{"compound": "rhombohedral MoSi4C5", "space_group": "R3m", "system": "+0.5% isotropic strain within the (0001) plane", "method": "DFT-PBEsol", "average DOS within approximately ±0.2 eV of the Fermi level [states/eV per atom]": 0.134, "ΔE vs. the undeformed cell [meV/atom]": 0.888, "half-trace of the in-plane stress tensor (compression negative) [GPa]": 2.734}
{"compound": "cubic NiRhTe", "space_group": "F-43m", "method": "DFT-PBEsol", "average DOS within approximately ±0.2 eV of the Fermi level [states/eV per atom]": 1.052, "average Fermi velocity [10⁵ m/s]": 3.902, "C11 [GPa]": 147.6, "C12 [GPa]": 152.7, "C44 [GPa]": -6.52}
{"compound": "tetragonal CdPt5Pd2", "space_group": "I4/mmm", "system": "[001], [100] shear strain component = +3.6%", "method": "DFT-HSE06", "average DOS within approximately ±0.2 eV of the Fermi level [states/eV per atom]": 0.643, "τ [GPa]": 2.492}
{"compound": "tetragonal Pt3Pd5", "space_group": "I-4m2", "method": "BEEF-vdW", "average DOS within approximately ±0.2 eV of the Fermi level [states/eV per atom]": 2.044}
{"compound": "rhombohedral Au2AgSn4", "space_group": "R-3m", "system": "under 3 GPa pressure", "method": "DFT-PBEsol", "average DOS within approximately ±0.2 eV of the Fermi level [states/eV per atom]": 0.385}
{"compound": "tetragonal Hf2NbGe2", "space_group": "P4/mbm", "method": "TPSS", "average DOS within approximately ±0.2 eV of the Fermi level [states/eV per atom]": 0.427}
{"compound": "Gd2MoO2", "space_group": "I4/mmm", "system": "on the lattice of Gd2BiO2", "method": "DFT-PBEsol", "average DOS within approximately ±0.2 eV of the Fermi level [states/eV per atom]": 0.925, "spin polarisation of the electronic states near the Fermi level [%]": -77.40, "largest atomic spin magnetic moment [Bohr magnetons]": 6.787}
{"compound": "hexagonal TiPdGe", "space_group": "P-62m", "system": "uniaxial [0001] strain of +2.4%", "method": "DFT-PBEsol", "average DOS within approximately ±0.2 eV of the Fermi level [states/eV per atom]": 0.584, "ΔE vs. the undeformed cell [meV/atom]": 3.417, "axial stress under uniaxial loading (tensile positive) [GPa]": 2.803}
{"compound": "Ni2Ru7", "space_group": "Immm", "method": "DFT-PBEsol", "average DOS within approximately ±0.2 eV of the Fermi level [states/eV per atom]": 1.162}
{"compound": "orthorhombic ZrHf3N4", "space_group": "Cmmm", "method": "WC", "average DOS within approximately ±0.2 eV of the Fermi level [states/eV per atom]": 0.297}
{"compound": "orthorhombic MnFe5CoNi", "space_group": "Immm", "method": "r2SCAN-L", "average DOS within approximately ±0.2 eV of the Fermi level [states/eV per atom]": 0.864, "spin polarisation of the electronic states near the Fermi level [%]": -15.53, "largest atomic spin magnetic moment [Bohr magnetons]": 2.575}
{"compound": "ZrHf4Co", "space_group": "P4/mmm", "method": "DFT-r2SCAN", "average DOS within approximately ±0.2 eV of the Fermi level [states/eV per atom]": 1.036}
{"compound": "CoPd", "space_group": "Pmma", "system": "+3% biaxial strain in the (001) plane", "method": "DFT-PBEsol", "average DOS within approximately ±0.2 eV of the Fermi level [states/eV per atom]": 1.210, "average Fermi velocity [10⁵ m/s]": 2.477, "spin polarisation of the electronic states near the Fermi level [%]": -77.17, "largest atomic spin magnetic moment [Bohr magnetons]": 1.935, "MAE per atom (> 0 for easy axis) [meV/atom]": 0.020, "magneto-crystalline anisotropy energy (MAE) per volume (positive values favour an easy axis) [MJ/m³]": 0.241, "experiment": "unstrained Co0.5Pd0.5 (alloy, Fm-3m): ordered moment 1.97 μB (for Co, magnetic diffuse neutron scattering)"}
{"compound": "Sc2SbSe", "space_group": "R-3m", "system": "-3.6% biaxial strain in the (11-20) plane", "method": "DFT-r2SCAN", "average DOS within approximately ±0.2 eV of the Fermi level [states/eV per atom]": 0.463, "average Fermi velocity [10⁵ m/s]": 5.126, "ΔE vs. the undeformed cell [meV/atom]": 30.24, "half-trace of the in-plane stress tensor (compression negative) [GPa]": -6.255}
{"compound": "cubic uranium trisilicide (USi3)", "space_group": "Pm-3m", "method": "DFT-PBEsol", "average DOS within approximately ±0.2 eV of the Fermi level [states/eV per atom]": 0.770, "average Fermi velocity [10⁵ m/s]": 4.402}
{"compound": "Mo3NbC2N2", "space_group": "R-3m", "method": "DFT-PBEsol", "average DOS within approximately ±0.2 eV of the Fermi level [states/eV per atom]": 0.552}